[rev-vdW-DF2] SnGeBi4Te8 (#12): formation energy = -0.22 eV per atom
[DFT-PBEsol] AlLaTe3 (#119): formation energy = -0.82 eV per atom
[DFT-PBEsol] GdCo5 (P6/mmm) (remark: not the ground state): formation energy = -0.06 eV per atom
[PET-OMat-S (machine-learned potential)] GaAlN2 (R-3m): formation energy = -0.64 eV per atom
[MACE-MPA-0 (machine-learned potential)] ordered Hf0.5Ti0.5O2 (#119): formation energy = -3.46 eV per atom [measured: HfTiO4 (orthorhombic alpha-PbO2 type, disordered, Pbcn): formation enthalpy -2034 kJ/mol (powder, 298 K, oxide-melt solution calorimetry with tabulated oxide enthalpies)]
[DFT-PBE] ReW2Mo (#40): formation energy = 0.02 eV per atom
[SevenNet-0+D3(BJ) (machine-learned potential)] LaYO2I2 (Imma): formation energy = -3.00 eV per atom
[DFT-PBEsol] Rh5Pt3 (#139): formation energy = -0.01 eV per atom
[PET-MAD-S 1.6 (machine-learned potential)] GaAuS3 (Cc): formation energy = -0.37 eV per atom
[MACE-MPA-0+D3(BJ) (machine-learned potential)] SnSrO3 (#74): formation energy = -2.51 eV per atom
[PBE+D3(BJ)] ZnSiP2 (#156) (remark: doubtful: it includes the strain energy of another functional's geometry): formation energy = -0.17 eV per atom [measured: ZnSiP2 (I-42d): formation enthalpy -123.9 kJ/mol]
[PW91] HfSeTe (#156), 2D sheet, thickness 1 layer (remark: doubtful: it includes the strain energy of another functional's geometry): formation energy = -1.09 eV per atom